First-principles data

BaAg2Se2 (space group I4/mmm) | HSE06 hybrid DFT | calculated smallest direct gap 1.649 eV
titanium orthosilicate (TiSiO4) (space group No. 82) | mBEEF | calculated smallest direct gap 4.856 eV
Hg2Be3S5 (space group R3m) | HSEsol | calculated smallest direct gap 1.893 eV | hole mass (harmonic mean over directions) 0.646 m_e
Sr2Sn (space group No. 225) | DFT (PBEsol) | calculated smallest direct gap 0.417 eV
H2GaCl5 (space group P1) | GW (G₀W₀@r²SCAN) | calculated smallest direct gap 7.910 eV
silica (SiO2) (space group No. 14), (001) in-plane biaxial strain of -0.8% | HISS | calculated smallest direct gap 8.616 eV; vs experiment: unstrained SiO2 (P42/mnm): optical gap = 8.75 eV (single crystal, 290 K, optical absorption threshold)
ordered Sc0.75In0.25N (space group No. 65), (001) in-plane biaxial strain of +3% | HSE06 hybrid DFT | calculated smallest direct gap 1.726 eV
Ca2La2CuAgP4 (space group Cm) | HSE06 hybrid DFT | calculated smallest direct gap 0.818 eV
Pb2HgSeS2 (space group C2/c) | HSE06 hybrid DFT | calculated smallest direct gap 1.699 eV | hole mass (harmonic mean over directions) 0.393 m_e
ordered Sn0.25Ge0.75O2 (space group No. 65) | r²SCAN+rVV10 | calculated smallest direct gap 1.962 eV
ordered In0.25Al0.75N (space group No. 156) | r²SCANh | calculated smallest direct gap 2.513 eV
ordered Cd0.5Mg0.5S (space group No. 31), -1.2% [001] uniaxial strain | r²SCANh | calculated smallest direct gap 3.129 eV
B2CSe (space group No. 122), in the unit cell of B2CS | HSE06 hybrid DFT | calculated smallest direct gap 1.513 eV
MgCd2S2Se (space group No. 119), (001) in-plane biaxial strain of +0.8% | r²SCAN0 | calculated smallest direct gap 3.351 eV
Ga3BN2P2 (space group No. 115), in the unit cell of Al3BN2P2 | BEEF-vdW | calculated smallest direct gap 0.481 eV
Lu2C3N6 (space group No. 12), in the unit cell of Y2C3N6 | SCAN | calculated smallest direct gap 3.023 eV
magnesium oxide (MgO) (space group No. 225) | TASK | calculated smallest direct gap 7.290 eV; vs experiment: band gap = 7.8 eV
Sr2CN2BrI (space group No. 8) | evGW@r²SCAN | calculated smallest direct gap 6.995 eV
Ca2P2O7 (space group C2/m) | DFT-LDA | calculated smallest direct gap 5.409 eV
ordered In0.5Al0.5N (space group No. 156), +1.5% [0001] uniaxial strain | DFT (PBEsol) | calculated smallest direct gap 0.521 eV; vs experiment: In0.5Al0.5N (alloy, wurtzite, P63mc): optical gap = 2.56 eV (film, sputtered on sapphire, degenerate n-type 10^20-10^21 cm-3, Burstein-Moss shifted)
ordered Mg0.2Cd0.8Se (space group No. 160) | HISS | calculated smallest direct gap 2.150 eV | hole mass (harmonic mean over directions) 0.366 m_e | shear modulus (Hill average) 17.73 GPa | Young's modulus (Hill average) 47.93 GPa | elastic constant C11 82.93 GPa | elastic constant C12 41.98 GPa
diamond-cubic Ge (space group Fd-3m) | r2SCAN meta-GGA | calculated smallest direct gap 0.317 eV
MgZn5O6 (space group P-3m1), -0.5% uniaxial strain along [0001] | B3LYP | calculated smallest direct gap 3.554 eV
ordered Ge0.25Sn0.5Si0.25O2 (space group No. 35) | r2SCAN meta-GGA | calculated smallest direct gap 2.279 eV